Computed values

- monoclinic Y₄Zr₄N₇ [P2/m]: DFT (r2SCAN) calculated band gap 0.00 eV
- monoclinic Cs₂NaYI₆ [P2₁/c]: DFT (r2SCAN) shear modulus 5 GPa, Young's modulus 15 GPa
- chalcostibite CuSbS2 [Pnma]: r2SCAN+rVV10 energy of formation -0.33 eV/atom; vs observed: formation enthalpy -126.9 kJ/mol (powder, 298 K, EMF with a Cu+ solid electrolyte)
- ZrGe7O16 [P2]: hybrid DFT (HSE06) density 3.51 g/cm³, energy above competing phases 65 meV/atom
- tetragonal Cu₃SbTe₄ [I-42m]: r2SCAN+rVV10 density 6.23 g/cm³, energy above competing phases 28 meV/atom, cohesive energy 3.21 eV/atom, states at Fermi level 0.25 per eV per atom
- Cu2SiTe3 [Cc], (001) surface: r2SCAN+rVV10 (remark: may be polar) surface energy 0.52 J/m2
- HfZrIr2Sb2 [P-4m2], (101) surface: DFT (r2SCAN) (remark: may be polar) surface energy 1.81 J/m2
- tetragonal TaMo₇Ge₄Si₁₂ [P4/mmm]: DFT (r2SCAN) shear modulus 177 GPa, Young's modulus 413 GPa